{"compound": "NdThGeTaO₈", "space_group": "I-4, no. 82", "method": "DFT-r2SCAN", "ΔEf [eV atom⁻¹]": -3.25}
{"compound": "Au", "space_group": "P4₁32, no. 213", "method": "DFT-r2SCAN", "mass per unit volume [g cm⁻³]": 18.07, "energy relative to competing phases [meV/atom]": 65, "cohesive energy [eV atom⁻¹]": 3.36, "density of states at the Fermi level [per eV per atom]": 0.29, "expt.": "Au (Fm-3m): cohesive energy 368.2 kJ/mol; Au (native gold, Fm-3m): density 19.3 g/cm³"}
{"compound": "fresnoite-type V₃Rb₂O₈", "method": "DFT-r2SCAN", "calculated Eg [eV]": 1.25}
{"compound": "BiAlRu₃Ti₃", "space_group": "I-4m2, no. 119", "method": "DFT-r2SCAN", "net spin moment [Bohr magnetons per atom]": 0.00}
{"compound": "Be₂CdMg₂Te₅", "space_group": "Cc, no. 9", "method": "r2SCAN+rVV10", "electron effective mass in the lightest direction [m₀]": 0.37, "effective electron mass mn* in the direction of largest mass [m₀]": 1.40, "splitting between the lowest and next conduction bands at the conduction band minimum [eV]": 0.17, "smallest splitting between the lowest and next conduction bands near the conduction band minimum [eV]": 0.01, "energy separation between the CBM and the opposite-spin conduction band edge [eV]": 0.00, "minimum eigenvalue of the hole effective-mass tensor [m₀]": 0.54}
{"compound": "Zr₂GeSiSbTe", "space_group": "Pmm2, no. 25", "method": "DFT-r2SCAN", "mean surface energy of the equilibrium morphology [J/m2]": 0.72, "relative area of the most exposed facet family in the Wulff construction [%]": 52, "flatness of the minimum-surface-energy crystal shape": 2.48, "equilibrium crystal shape (ECS) elongation": 1, "Wulff shape sphericity Ψ": 0.79, "formation energy E_f of 5 nm NPs [eV atom⁻¹]": -0.591}
{"compound": "Gd7TiTa8O32", "space_group": "C2", "method": "DFT-HSE06", "calculated band gap with SOC [eV]": 3.03}
{"compound": "Ga₂AgLiO₄ (01-12)", "space_group": "P-3m1, no. 164", "method": "DFT-r2SCAN", "surface energy [J/m2]": 0.86}
{"compound": "Be₄GeSi₂BC₃N", "space_group": "R3m, no. 160", "method": "HSE06 with spin-orbit coupling", "difference between the direct and fundamental band gaps (HSE06+SOC) [eV]": 2.53, "spin–orbit lowering of the HSE06 gap Eg [eV]": 0.02}
{"compound": "HfPd2Zn2", "space_group": "I4/mmm", "method": "DFT-PBEsol", "net spin moment [Bohr magnetons per atom]": 0.00}
{"compound": "Zr2VW2ReO16", "space_group": "P1", "method": "r2SCAN+rVV10", "net spin moment [Bohr magnetons per atom]": 0.00}
{"compound": "CaGeO₃ perovskite", "space_group": "Pnma, no. 62", "method": "r2SCANh", "atomic volume [A^3/atom]": 10.2, "expt.": "volume 10.32 Å³/atom (diffraction)"}
{"compound": "Au₃Pt₁₃Zr₄ (0001)", "space_group": "P-3m1, no. 164", "system": "slab: large", "method": "RPBE", "*OH adsorption energy ΔE from RPBE [eV]": 1.20}
{"compound": "V₃Ba₅O₁₃", "space_group": "P6₃/m, no. 176", "method": "r2SCAN+U", "max. atomic moment [Bohr magnetons]": 0.91, "saturation magnetization [T]": 0.00, "energy gain of the FM state over the most stable alternative spin configuration [meV per magnetic atom]": -3}
{"compound": "LiAsTeO₆", "space_group": "P4₂nm, no. 102", "method": "r2SCAN+rVV10", "elastic shear modulus [GPa]": 103, "modulus of elasticity [GPa]": 259}
{"compound": "AlSiS₃", "space_group": "P-1, no. 2", "method": "optB86b-vdW", "net spin moment [Bohr magnetons per atom]": 0.00}
{"compound": "Na2Ca6Mn8H3Si15BO45", "space_group": "P1", "system": "(010) surface", "method": "r2SCAN+U", "surface energy [J/m2]": 0.71}
{"compound": "Pd3PbSn5", "space_group": "P4/nmm", "system": "(100) surface", "method": "DFT-r2SCAN", "surface energy [J/m2]": 0.61}
{"compound": "BiKO₂", "space_group": "C2/c, no. 15", "method": "HSEsol", "calculated Eg [eV]": 2.66}
{"compound": "cubic antiperovskite Ca₃SbN", "system": "elements: N and Sb", "method": "DFT-r2SCAN", "minimum N/Sb site-exchange energy [eV]": 7.32}
{"compound": "SmCsS₂", "space_group": "P6₃/mmc, no. 194", "method": "DFT-r2SCAN", "atomic volume [A^3/atom]": 30.5}
{"compound": "AlNi₂Mg₃Li₂O₈", "space_group": "P-1, no. 2", "method": "r2SCAN+U", "atomic volume [A^3/atom]": 8.8}
{"compound": "CoTe₃ (110)", "space_group": "Pnnm, no. 58", "system": "slab: large", "method": "learned potential, on a structure that it relaxed and DFT didn't", "hydrogen adsorption energy predicted by a machine-learning interatomic potential on a structure optimised by the potential rather than by DFT [eV]": -0.18, "sulfur adsorption energy predicted by a machine-learning interatomic potential on a structure optimised by the potential rather than by DFT [eV]": -0.04, "hydrogen adsorption energy minus sulfur adsorption energy from a machine-learning force field (MLFF), on an MLFF-optimised structure not optimised by DFT [eV]": -0.14}
{"compound": "ZrMg₂PbO₆", "space_group": "R-3, no. 148", "method": "DFT-HSE06", "calculated Eg [eV]": 3.41}
{"compound": "Nd3Ac5O12", "space_group": "P3m1", "system": "(0001) surface", "method": "DFT-r2SCAN", "surface energy [J/m2]": 0.94}
{"compound": "Tl₂Zr₇C₆", "space_group": "R-3m, no. 166", "method": "DFT-r2SCAN", "net spin moment [Bohr magnetons per atom]": 0.00}
{"compound": "Th2Rh2Pt4Ga", "space_group": "C2/m", "method": "DFT-r2SCAN", "remark": "with spin-orbit coupling", "energy relative to competing phases [meV/atom]": 41}
{"compound": "ordered Cs₂NiTe₂.₅S₀.₅", "space_group": "Pm, no. 6", "method": "evGW0", "calculated Eg [eV]": 1.15}
{"compound": "Sr2SnGe3(PO4)6", "space_group": "Cm", "method": "DFT-PBEsol", "net spin moment [Bohr magnetons per atom]": 0.00}
{"compound": "2H-MoS2", "space_group": "P63/mmc", "method": "DFT-HSE06", "calculated minimum direct energy gap [eV]": 2.08, "calculated band gap with SOC [eV]": 1.45}
{"compound": "InPO3", "space_group": "P21", "method": "vdW-DF3-opt2", "net spin moment [Bohr magnetons per atom]": 0.00}
{"compound": "Rb2Hg2PdI8", "space_group": "C2/m", "method": "DD-r2SCANH with spin-orbit coupling", "DD-r2SCANH minimum direct gap minus fundamental gap [eV]": 0.24}